Computed values

| Compound | Space group | System | measured | Functional | Result |
|---|---|---|---|---|---|
| Ag2Sc4O7 | P63/mmc | - | - | r2SCAN+rVV10 | heat of formation -2.98 eV atom⁻¹ |
| IrTe2 | Pa-3 | (110) surface | IrTe2 (P-3m1): work function = 5.3 eV (single crystal, (001) face, 298 K, photoemission secondary-electron edge) | r2SCAN+rVV10 | E_vac − EF 4.79 eV |